Task: estimate the PBE result for ScNb2VB4 [No. 38].
Answer: cell parameter a 6.218 Å, unit cell dimension b 3.308 Å and lattice constant c 8.717 Å

Q: What does r2SCAN give for TiSi [No. 65]?
A: The cell parameter a is 3.637 Å, the unit cell dimension b is 4.165 Å and the lattice constant c is 3.800 Å.

Task: estimate the PBE+D3(BJ) result for BiGaCS [No. 160].
Answer: cell parameter a 3.593 Å, lattice constant c 23.74 Å, crystal density 6.059 g/cm3, mean nearest-neighbour distance 2.136 Å and average interlayer spacing 7.915 Å

Task: estimate the PBEsol result for a (110)-oriented film of SiO2 (about 11 Å thick).
Answer: cell parameter a 5.085 Å, unit cell dimension b 5.085 Å, mean nearest-neighbour distance 1.597 Å and vertical distance between the top and bottom atoms 9.891 Å

Task: estimate the PBEsol result for L10 NiPt [No. 123].
Answer: cell parameter a 2.681 Å and lattice constant c 3.566 Å

Task: estimate the PBEsol result for mercury-site indium (next to 3 Sb) in K2Hg2BiSb [No. 187] (1 in 8).
Answer: cell parameter a 4.915 Å, average distance from the dopant site to its 3 nearest neighbors 2.839 Å and volume change per atom 0.433 %

Task: estimate the PBE result for silicon-site aluminum in A15 Mo3Si (1 in 8).
Answer: cell parameter a 4.916 Å, average distance from the dopant site to its 12 nearest neighbors 2.766 Å and volume change per atom 0.462 %

Task: estimate the PBE result for MgV2O6 [No. 12].
Answer: cell parameter a 10.12 Å, unit cell dimension b 3.472 Å, lattice constant c 7.092 Å, crystal density 2.980 g/cm3, mean nearest-neighbour distance 1.748 Å and conventional unit cell angle β 96.41 degrees

Task: estimate the PBEsol result for titanium-site scandium in TiTaAl6 [No. 65] (1 in 4).
Answer: cell parameter a 5.421 Å, unit cell dimension b 8.590 Å, lattice constant c 5.424 Å, average distance from the dopant site to its 12 nearest neighbors 2.858 Å and volume change per atom 1.226 %

Q: What does PBEsol give for SnC [No. 186]?
A: The cell parameter a is 3.551 Å and the lattice constant c is 11.61 Å.

Q: What does PBE give for β-CoGa?
A: The cell parameter a is 2.891 Å, the crystal density is 8.844 g/cm3, the mean nearest-neighbour distance is 2.503 Å and the minimum distance between any two atoms is 2.503 Å.
In experiments on it, a = 2.878 Å (diffraction).

Task: estimate the PBE result for sodium-site magnesium in NaCuO2 [No. 12] (1 in 12).
Answer: cell parameter a 6.574 Å, unit cell dimension b 2.781 Å, lattice constant c 6.040 Å, average distance from the dopant site to its 6 nearest neighbors 2.194 Å and volume change per atom -2.123 %